Sr2TiTaO6 (P4/mmm); DFT-r2SCAN; lattice parameter along the a axis: 3.984 Å; length of lattice vector c: 7.971 Å
NbTaNa2O6 (R-3, No. 148); DFT-PBE; lattice parameter along the a axis: 5.541 Å; length of lattice vector c: 13.71 Å; theoretical density: 5.681 g/cm3; average nearest-neighbor distance: 2.080 Å; shortest interatomic distance: 1.990 Å
AuPd (P-6m2, No. 187); DFT-PBEsol; lattice parameter along the a axis: 2.798 Å; length of lattice vector c: 4.656 Å; theoretical density: 15.96 g/cm3; average nearest-neighbor distance: 2.798 Å; shortest interatomic distance: 2.798 Å
Al2InN3 (P3m1, No. 156), Cd incorporated on the Al sublattice (site 2 of 4), 1 out of 12; DFT-r2SCAN; lattice parameter along the a axis: 3.280 Å; length of lattice vector c: 15.92 Å; mean distance between the dopant and its 4 nearest neighbours: 2.241 Å; relative change in volume per atom: 2.533 %
ReMoS3Se (P3m1, No. 156), Sb incorporated on the Se sublattice, 1 out of 4; PBE+D3(BJ) (remark: doubtful: the cells may differ in a second way, such as a distortion that only some of them made, so their differences needn't come from the stated change); lattice parameter along the a axis: 3.152 Å; length of lattice vector c: 12.41 Å; mean distance between the dopant and its 3 nearest neighbours: 2.792 Å; relative change in volume per atom: 1.492 %
SiC (Amm2, No. 38), Ga incorporated on the Si sublattice (next to 4 C), (001) biaxial strain ε∥ = +3% (ordered-cell indexing), 1 of 16 sublattice sites; DFT-PBEsol; lattice parameter along the a axis: 3.180 Å; lattice parameter b: 6.475 Å; length of lattice vector c: 8.879 Å; mean distance between the dopant and its 4 nearest neighbours: 2.112 Å; relative change in volume per atom: 0.838 %
AlNiMnSi (F-43m, No. 216); DFT-PBE; lattice parameter along the a axis: 5.678 Å; theoretical density: 6.122 g/cm3; average nearest-neighbor distance: 2.459 Å; shortest interatomic distance: 2.459 Å
Sn2PbZn3P6 (P-4m2, No. 115); DFT-PBE; lattice parameter along the a axis: 4.077 Å; length of lattice vector c: 17.08 Å
Al5Ta3 (P4/mmm, No. 123), Zn incorporated on the Al sublattice (next to 8 Al and 4 Ta), 1 out of 20; DFT-PBEsol; lattice parameter along the a axis: 3.936 Å; length of lattice vector c: 8.257 Å; mean distance between the dopant and its 12 nearest neighbours: 2.828 Å; relative change in volume per atom: -0.272 %
CsMgCl3 (P63/mmc); DFT-r2SCAN; lattice parameter along the a axis: 7.288 Å; length of lattice vector c: 6.162 Å [experiment: a = 7.26, c = 6.18 Å (single crystal, single-crystal X-ray diffraction)]
ordered Sn0.25Si0.75 (P-4m2, No. 115); DFT-PBEsol; lattice parameter along the a axis: 4.027 Å; length of lattice vector c: 5.731 Å
chalcopyrite CuGaSe2 (I-42d); DFT (LDA); lattice parameter along the a axis: 5.519 Å; length of lattice vector c: 10.98 Å; theoretical density: 5.784 g/cm3; average nearest-neighbor distance: 2.372 Å; shortest interatomic distance: 2.358 Å [experiment: a = 5.612 Å, density 5.56 g/cm³ (chalcopyrite)]
AlGaInP3 (Imm2, No. 44), Sb incorporated on the P sublattice (next to 2 Al and 2 In), 1 out of 15; DFT-PBEsol; lattice parameter along the a axis: 3.967 Å; lattice parameter b: 3.983 Å; length of lattice vector c: 16.95 Å; mean distance between the dopant and its 4 nearest neighbours: 2.656 Å; relative change in volume per atom: 2.227 %
VGaC2 (R3m, No. 160), W incorporated on the vanadium sublattice, 1 out of 7; DFT-PBEsol (remark: doubtful); lattice parameter along the a axis: 3.295 Å; length of lattice vector c: 15.61 Å
ordered Hf0.25Ti0.75O2 (Immm, No. 71), Sn incorporated on the Ti sublattice (site 1 of 2), 1 out of 9; DFT-r2SCAN; lattice parameter along the a axis: 6.093 Å; lattice parameter b: 6.586 Å; length of lattice vector c: 6.629 Å; mean distance between the dopant and its 6 nearest neighbours: 2.054 Å; relative change in volume per atom: 1.325 %
BaAg5 (P6/mmm), Zn substituting for Ag (6-fold site), under -0.8% of biaxial strain in the (0001) plane, 10% Zn; DFT-PBEsol; lattice parameter along the a axis: 5.687 Å; length of lattice vector c: 4.553 Å; mean distance between the dopant and its 6 nearest neighbours: 2.771 Å; relative change in volume per atom: -1.262 %
FePd (R-3m), Co substituting for Fe, 1 in 16; DFT-PBE; lattice parameter along the a axis: 2.718 Å; length of lattice vector c: 13.04 Å; mean distance between the dopant and its 12 nearest neighbours: 2.687 Å; relative change in volume per atom: -0.242 %
KBr (Pm-3m); DFT-PBEsol; lattice parameter along the a axis: 3.921 Å; theoretical density: 3.278 g/cm3; average nearest-neighbor distance: 3.396 Å; mean bond length at the Br site for 8-fold coordination: 3.396 Å [experiment: KBr (NaCl type, Fm-3m): density 2.75 g/cm³ (293 K, X-ray)]
soda niter (NaNO3), Ge incorporated on the N sublattice, doped with 25% germanium; DFT-PBEsol; lattice parameter along the a axis: 5.181 Å; length of lattice vector c: 16.84 Å; mean distance between the dopant and its 3 nearest neighbours: 1.705 Å; relative change in volume per atom: 4.318 %
γ-GeSi2N4; DFT-PBEsol; lattice parameter along the a axis: 7.896 Å; theoretical density: 4.988 g/cm3; average nearest-neighbor distance: 1.872 Å; mean bond length at the Ge site for 4-fold coordination: 1.866 Å
rutile TiO2 (P42/mnm); DFT-PBE; lattice parameter along the a axis: 4.646 Å; length of lattice vector c: 2.965 Å; theoretical density: 4.144 g/cm3; average nearest-neighbor distance: 1.959 Å; shortest interatomic distance: 1.959 Å [experiment: a = 4.58 Å (rutile), density 4.25 g/cm³ (rutile, synthetic)]
Co2Rh (Immm, No. 71); DFT-PBE; lattice parameter along the a axis: 2.614 Å; lattice parameter b: 3.596 Å; length of lattice vector c: 7.801 Å; theoretical density: 10.00 g/cm3; average nearest-neighbor distance: 2.552 Å; shortest interatomic distance: 2.544 Å
ordered Sb2Se1.5Te1.5 (Pmn21, No. 31); PBE+D3(BJ); lattice parameter along the a axis: 4.114 Å; lattice parameter b: 12.10 Å; length of lattice vector c: 11.58 Å; theoretical density: 6.374 g/cm3; average nearest-neighbor distance: 2.787 Å; average spacing between adjacent layers: 12.10 Å
Ba2LiNaH6 (Fm-3m, No. 225); DFT-PBE; lattice parameter along the a axis: 8.249 Å